Calculated properties

Measurements on BiB3O6 (monoclinic, C2) find an electronic permittivity of 3.3 (single crystal, along c, 300 K, polarized IR reflectivity). At the r²SCAN level, BiB3O6 [Pca21] shows an electronic dielectric permittivity ε_el (r2SCAN meta-GGA) of 4.12.
At the r2SCAN+rVV10 level, Ca3MgSi2 [Pmn21] shows an atomic volume of 25.0 Å³ per atom.
At the PBEsol, for the best-conducting or the mean polarisation level, ThMg₃C [#63] (wavelength: 532, thickness: 10) shows a first plasmon energy E_p (best-conducting or mean polarisation) of 13.51 eV.
As measured, Ca2SiO4 (P21/c) has a density of 3.28 g/cm³ (β, 293 K). At the r²SCAN level, larnite (C2S) shows a volumetric mass density of 3.33 g/cm³, an energy relative to competing phases of 14 meV atom⁻¹ and a cohesive energy per atom of 6.20 eV per atom.
According to DFT-LDA, LaIr2Si2 [P4/nmm] has a 1/α at 30.4 nm (TDDFT) of 25.0 nm, a 1/α at 58.4 nm (TDDFT) of 8.7 nm, a 30.4 nm reflectivity calculated with time-dependent DFT of 1.11 % and a 58.4 nm reflectivity calculated with time-dependent DFT of 10.8 %.
According to r2SCAN+rVV10, Li₄AgCl₅ [#139] has a computed minimum vertical gap between the valence and conduction bands of 4.55 eV.
According to r2SCAN+rVV10, Ba₃LaP₃ [#161] has a computed energy gap of 1.23 eV.
According to r²SCAN, NaHfZrN₃ [#12] has a high-frequency relative permittivity of 8.69, a minimum optical vibrational frequency of -121 cm^-1, a highest phonon frequency at Γ with the non-analytical term correction of 653 cm^-1, a largest principal Born effective charge of Zr of 9.83 e and a maximum principal refractive index n_max of 3.00.
According to r2SCAN+rVV10, Rb₂CrSe₂ [#71] has an electron effective mass of 0.78 m0.
According to r²SCAN, Sr₂Pd₂In [#15] has a bandwidth of hyperbolic dispersion of 0.00 eV, a CIELAB chroma of 10, a lightness index L* of 81, an a* (+ red, − green) of 0.00, a b* of 10 and a minimum plasma energy over polarizations of 2.03 eV.
According to the Bethe-Salpeter equation (on r2SCAN's bands), CHPO [#156] has a S_1 exciton binding energy (BSE) of 0.598 eV, a total oscillator strength of the first bright excitonic transition of 2.38 per nm³ and an energy of the lowest singlet exciton relative to the lowest triplet of 49.4 meV.
According to r²SCAN, La₄Ga₃ [#220] has a net magnetization of 0.00 μ_B/atom.
At the HSE level, Sn₆TaOF₁₅ [#9] shows a computed energy gap of 4.52 eV.
At the r2SCAN+D4 level, HfSe₂S [#11] shows an electron effective mass for density of states calculations of 1.67 m0, a minimum energy separation to the next conduction band for states near the CBM of 0.11 eV, a lightest principal electron mass of 0.11 m0, an electron effective mass in the heaviest direction of 7.69 m0, an interband spacing to the next-higher band at the electron band edge of 0.24 eV and a hole density-of-states effective mass of 2.86 m0.
At the PBEsol, quasi-harmonic to first order level, MgZn₁₂ [#139] shows an α_L (directional mean, 300 K, PBEsol) of 26.9 ppm/K, a PBEsol Grüneisen parameter γ at 300 K of 2.40 and a thermal pressure coefficient αK_T at 300 K (PBEsol) of 6.49 MPa/K.
According to r²SCAN, NaNbO₂ [#194] has an effective hole mass m_h* along the direction of largest mass of 1.41 m0, a vertical energy spacing from the valence band edge to the next band below of 0.48 eV, a minimum energy separation to the next conduction band for states near the CBM of 0.04 eV, a minimum energy spacing between the highest and second-highest valence bands near the band edge of 0.23 eV, an energy of the lowest opposite-spin conduction state above the conduction band minimum of 0.00 eV and a depth of the highest opposite-spin valence state below the valence band maximum of 0.00 eV.